Computed values

AgAlSe2 (P3m1) | evGW0@r²SCAN | calculated minimum direct energy gap: 2.220 eV [measured: AgAlSe2 (chalcopyrite, I-42d): band gap 2.55 eV]
W6PbGe2P3 (Cmm2) | DFT-r2SCAN | mean nearest-neighbour (NN) distance of lead for a coordination number of 14: 3.003 Å
Ag2HgSnS4 (I-42m, No. 121) | optB88-vdW | volume per atom: 25.8 A^3/atom
Ag3AuSn2 (P-3m1, No. 164), keeping the Pd3AuSn2 lattice | AM05 | calculated VBM–CBM gap: 0.00 eV
L12 NbRu3, -2.4% equibiaxial strain in (111), other strain components zero | PET-OMat-S (machine-learned potential) | softest optical mode frequency at q = 0 (negative if unstable): 128.1 cm-1
BaTe (Pm-3m), at 3 GPa | DFT-HSE06 | calculated VBM–CBM gap: 1.30 eV
alpha-VIr, under uniaxial strain of -1% in the [100] direction | revTPSS | mean Fermi speed: 2.850 10⁵ m/s
TaCo2P2 (P-3m1, No. 164) | DFT-PBEsol | N(E) within ~0.2 eV of E_F: 0.531 states/eV per atom | G_H: 100.7 GPa | E_VRH: 263.8 GPa | elastic stiffness c11: 350.0 GPa | elastic stiffness c12: 168.9 GPa | elastic stiffness c13: 170.8 GPa
CdSiN2 (I-42d, No. 122), external pressure of 4 GPa | DFT-r2SCAN | volume per atom: 11.6 A^3/atom
Ba3AlO4F (I4/mcm, No. 140) | SevenNet-l3i5 (machine-learned potential) | formation energy: -2.98 eV per atom
ZrAgInAl (Pmmm, No. 47) | DFT (LDA) | softest optical mode frequency at q = 0 (negative if unstable): 87.82 cm-1
MnP-type nickel germanide, under uniaxial strain of +3% in the [010] direction | DFT-HSE06 | volume per atom: 13.3 A^3/atom [measured: unstrained NiGe (Pnma): volume 13.40 Å³/atom (diffraction)]
ordered Al1.5Ga0.5O3 (Pc, No. 7) | DFT-PBEsol | static dielectric constant: 13.4
Mg2Zn3CdSe4Te2 (Cm, No. 8) | r²SCAN+rVV10 | volume per atom: 26.6 A^3/atom
InPS3 (Cmc21) | MACE-MPA-0+D3(BJ) (machine-learned potential) | formation energy: -0.36 eV per atom
CuSiBiS (R3m, No. 160) | PET-OMAD-S (machine-learned potential) (remark: without LO-TO splitting) | highest optical phonon frequency at Γ: 502 cm-1
InPb (Fddd) | PBEsol+D3(BJ) | N(E) within ~0.4 eV of E_F: 0.487 states/eV per atom
MoRuIrO6 (P3m1, No. 156), +1% (0001) biaxial strain | DFT (LDA) | net magnetic moment μ: 0.20 Bohr magnetons per atom
ScTe2 (C2/m, No. 12) | HSE03 | N(E) within ~0.4 eV of E_F: 0.290 states/eV per atom
Co2ZnSn (Fm-3m, No. 225) | PET-OMat-S (machine-learned potential) | bulk modulus: 145 GPa
Au5Al3 (P4/mmm, No. 123) | DFT-PBEsol | bulk modulus: 151 GPa
BaRhInSn (R3m, No. 160) | rev-vdW-DF2 | volume per atom: 29.2 A^3/atom
LaPd2Sb (R-3m, No. 166) | LDA+SOC | calculated VBM–CBM gap: 0.00 eV
ordered AlP0.875As0.125 (P3m1, No. 156) | DFT (LDA) (remark: doubtful: it includes the strain energy of another functional's geometry) | formation energy: -0.61 eV per atom
InGa3BAs5 (R3m, No. 160) | DFT-r2SCAN | N(E) within ~0.2 eV of E_F: 0.026 states/eV per atom
BeCdSe2 (Cm, No. 8), -0.75% (010) biaxial strain | PBE0 | calculated minimum direct energy gap: 3.233 eV
ZrAuCu4 (F-43m), +0.8% biaxial strain in the (111) plane | PET-MAD-S 1.6 (machine-learned potential) | volume per atom: 13.9 A^3/atom
ScInY2N4 (Cm) | DFT (LDA) | volume per atom: 12.9 A^3/atom
ordered AlAs0.2Sb0.8 (I-4, No. 82), external pressure of 0.5 GPa | DFT-r2SCAN | lattice parameter along the a axis: 9.584 Å | unit-cell edge length c: 6.064 Å | ρ: 4.155 g/cc | average nearest-neighbor distance: 2.569 Å | shortest center-to-vertex distance in the Sb coordination polyhedron: 2.657 Å | distance from Sb to its farthest first-shell neighbor: 2.671 Å
HfPt2Se4Te2 (P-3m1), on the lattice of TiPt2Se4Te2 | r²SCAN+SOC (remark: doubtful) | N(E) within ~0.2 eV of E_F: 0.271 states/eV per atom
Ge2Si2C (R3m, No. 160), +2.4% equibiaxial strain in (0001), other strain components zero | DFT-PBEsol | softest optical mode frequency at q = 0 (negative if unstable): 51.75 cm-1
beta-strontium cyanamide, sheared by +3.6% between the [11-20] and [0001] axes | AM05 | ΔE vs. the undeformed cell: 0.322 meV per atom | σ_shear: 0.174 GPa